Simulation summary

We ran HSE06 on the (001) face of cubic PdIn [P213, #198] (film thickness 10.4 Å) (remark: doubtful) and found that its N(E) within ~0.2 eV of EF is 0.267 states/eV per atom.
When Al at the Ge position (Al_{Ge}) (site 1 of 3) in orthorhombic Sr2PdNi3Ge4 [C222, #21] (site fraction 1/12) is calculated with rev-vdW-DF2 (remark: doubtful: it includes the strain energy of another functional's geometry), the substitutional energy is 0.02 eV.
When the (001) surface of Pt2Pd4In [C2/m] (12.5 Å film) is calculated with GGA-PBEsol, the surface energy σ is 2.35 J/m^2.
When orthorhombic NaCdAs [Pnma, #62] is calculated with GGA-PBEsol, the atomic volume is 22.3 Å³ per atom. In experiments on it, the volume is 22.71 Å³/atom (diffraction).
We ran LDA on K substituting for Sr in Sr2Pt3Sn [R-3m] (1 in 8) (remark: doubtful: it includes the strain energy of another functional's geometry) and found that its substitutional energy is 1.35 eV.
We ran HSE06 on the (110) face of orthorhombic Ca2MgPAs [Cmc21, #36] (film thickness 12.2 Å) and found that its calculated min. direct gap is 1.435 eV.
When Sn4Si4C3Ge5 [P1] is calculated with r2SCAN+SOC, the N(E) within ~0.4 eV of EF is 0.079 states/eV per atom.
When a neutral Mo interstitial in BaMoO3 [P63/mmc] (40-atom cell, from the pure elements) is calculated with r²SCAN, the defect formation energy is 5.85 eV.
We ran HSE06 on Ti at the Sc position (Ti_{Sc}) in rhombohedral Sc2C3N6 [R-3c, #167] (site fraction 1/8) (remark: doubtful) and found that its calculated max. energy gap near EF is 2.634 eV.
We ran GGA-PBEsol on monoclinic Ba2Mg2ScBi4 [C2/m, #12] and found that its N(E) within ~0.2 eV of EF is 0.226 states/eV per atom, its GH is 17.19 GPa, its Hill-averaged Young's modulus is 44.55 GPa, its Poisson's ratio (Voigt–Reuss–Hill average) is 0.296, its vL (polycrystal) is 2.904 km s⁻¹ and its speed of sound (shear waves, polycrystal) is 1.563 km s⁻¹.
When In2Ga3As3Sb2 [Cm] is calculated with PET-OMat-S (machine-learned potential), the ΔEf is -0.20 eV atom⁻¹.
We ran HSEsol on the (110) face of tetragonal Fe3Pd5 [P4/mmm, #123] (film thickness 9.6 Å) and found that its net spin moment is 1.45 μ_B/atom.
We ran HSEsol on the (010) surface of Mn2Ag2AlS6 [C2/m] (10.1 Å film) and found that its net spin moment is 0.64 μ_B/atom.
We ran DD-RSH-CAM on a neutral Ga-on-Al antisite (Ga_{Al}) in tetragonal In2GaAl2N5 [I-4m2, #119] (supercell size: 50 atoms) and found that its calculated max. energy gap near EF is 2.385 eV and its calculated HOMO-LUMO energy gap ΔEHL is 2.385 eV.
When the (001) surface of NiAu2Zn2 [C2/m] (10.6 Å film) is calculated with r²SCAN, the calculated bandgap energy is 0.00 eV.
We ran r2SCAN+rVV10 on Ga at the Ge position (Ga_{Ge}) in trigonal SrAl2Ge2O8 [P-3, #147] (25% Ga substitution) and found that its calculated max. energy gap near EF is 4.162 eV and its calculated HOMO-LUMO energy gap ΔEHL is 0.000 eV.